Task: estimate the GGA-PBEsol result for CoSnF₆ (No. 225).
Answer: total magnetic moment per atom 0.38 μB/atom

Q: What does GGA-PBE give for Li₂MoF₆ (No. 136)?
A: The total magnetic moment per atom is 0.22 μB/atom.

Task: estimate the GGA-PBEsol result for MnFe2Ni9 (Cmmm) (-1.5% biaxial strain in the (100) plane).
Answer: total magnetic moment per atom 1.19 μB/atom

Task: estimate the GGA-PBE result for LaNi₃In₂ (No. 189).
Answer: total magnetic moment per atom 0.00 μB/atom

Q: What does rev-vdW-DF2 give for Ta₃VC₄ (No. 221) (on the lattice of Hf3VC4) (remark: doubtful)?
A: The total magnetic moment per atom is 0.04 μB/atom.

Task: estimate the GGA-PBE result for cubic perovskite BaRuO3 (Pm-3m).
Answer: total magnetic moment per atom 0.34 μB/atom
When it is measured, the saturation moment per atom is 0.16 μB (3C cubic perovskite).

Q: What does GGA-PBEsol give for Cs₂MnS₂ (No. 72) (-0.75% uniaxial strain along [001])?
A: The total magnetic moment per atom is 1.00 μB/atom.

Task: estimate the r²SCAN result for MnN (No. 186) (+1% biaxial strain in the (0001) plane).
Answer: total magnetic moment per atom 1.09 μB/atom

Task: estimate the GGA-PBEsol result for ErNi₄Ag (No. 216) (remark: doubtful).
Answer: total magnetic moment per atom 0.66 μB/atom

Q: What does LDA give for CaY2CrO6 (R-3)?
A: The total magnetic moment per atom is 0.20 μB/atom.

Task: estimate the r²SCAN result for SrB2CrO6 (P-1).
Answer: total magnetic moment per atom 0.20 μB/atom

Q: What does r²SCAN give for CoCdCr₄O₈ (No. 216) (on the lattice of CoZnCr4O8)?
A: The total magnetic moment per atom is 1.07 μB/atom.

Task: estimate the GGA-PBE result for alpha-Co (No. 194).
Answer: total magnetic moment per atom 1.63 μB/atom
Experimentally, it has a saturation moment per atom of 1.715 μB (single crystal, Magnetic balance from -183 degC up).

Task: estimate the LDA result for MnS (R-3m) (+1.2% biaxial strain in the (0001) plane).
Answer: total magnetic moment per atom 0.00 μB/atom

Task: estimate the r²SCAN result for MnFePtNi (No. 25).
Answer: total magnetic moment per atom 0.00 μB/atom

Q: What does GGA-PBEsol give for AuInCr₄Se₈ (No. 216) (on the lattice of AuInCr4S8)?
A: The total magnetic moment per atom is 0.84 μB/atom.